Computed values

Q: What does r²SCAN give for Li4TcO4 (space group P-1)?
A: The nearest neighbours (Li–O) is 1.88 Å and the nearest neighbours (Tc–O) is 1.99 Å.

Q: What does r2SCAN+U give for nickel chromite (space group Ima2)?
A: The bulk modulus is 192 GPa.
As measured, NiCr2O4 (I41/amd) has a bulk modulus of 183 GPa (powder, 300 K, synchrotron XRD in helium-loaded diamond-anvil cell).

Q: What does r²SCAN give for TiIrAu (space group C2/m)?
A: The unscreened plasma energy of free electrons is 3.69 eV, the least unscreened plasma energy over polarisations is 3.06 eV, the lowest plasmon is 12.57 eV, the sunlight absorbed by an opaque piece is 45 %, the daylight through a 10 nm film is 17 % and the width of hyperbolic range is 0.00 eV.

Q: What does r²SCAN give for V3CoNi12 (space group P4/mmm)?
A: The volume is 11 Å³/atom.

Task: estimate the r²SCAN result for La2ScIn2 (space group C2/m).
Answer: net moment 0.1 μB/atom

Q: What does r²SCAN give for Y2FeAlC (space group P4/mmm)?
A: The log moment slope with log volume is 1.07 and the hydrostatic bulk modulus is 91.6 GPa.

Task: estimate the r2SCAN+rVV10 result for CuScTe2 (space group P-421m).
Answer: electron mass (in the ab plane) 1.1 m_e and electron mass (along c) 0.45 m_e

Task: estimate the r²SCAN result for Ca3Au6Zn5 (space group Pmmn).
Answer: states at the Fermi level per eV per atom of its element (Ca 3d) 0.44, states at the Fermi level per eV per atom of its element (Au 5d) 0.057 and states at the Fermi level per eV per atom of its element (Zn 3d) 0.005